Task: estimate the DFT (PBEsol) result for Hf2N2Se (C2/m).
Answer: mean atomic volume 15 Å3/atom

Q: What does DFT (PBEsol) give for KIO3 (R3c)?
A: The mean atomic volume is 17 Å3/atom.
Measurements on KIO3 (P1) find a volume of 17.78 Å³/atom (diffraction).

Task: estimate the SevenNet-l3i5 (machine-learned potential) result for Y3TiO (Pm-3m).
Answer: mean atomic volume 21 Å3/atom

Q: What does DFT (PBEsol) give for MgCu2SiOTe3 (Cm)?
A: The mean atomic volume is 22 Å3/atom.

Q: What does SG4 give for SnSTe (I212121) (-3% uniaxial strain along [100])?
A: The mean atomic volume is 32 Å3/atom.

Q: What does DFT (r2SCAN) give for BiOF (R-3m)?
A: The mean atomic volume is 15 Å3/atom.
When BiOF (P4/nmm) is measured, the volume is 14.57 Å³/atom (diffraction).

Q: What does DFT (r2SCAN) give for Zr2ZnN (C2/m)?
A: The mean atomic volume is 16 Å3/atom.

Task: estimate the r2SCAN+D3(BJ)+SOC result for AuHg2GaS4 (I-42m).
Answer: mean atomic volume 23 Å3/atom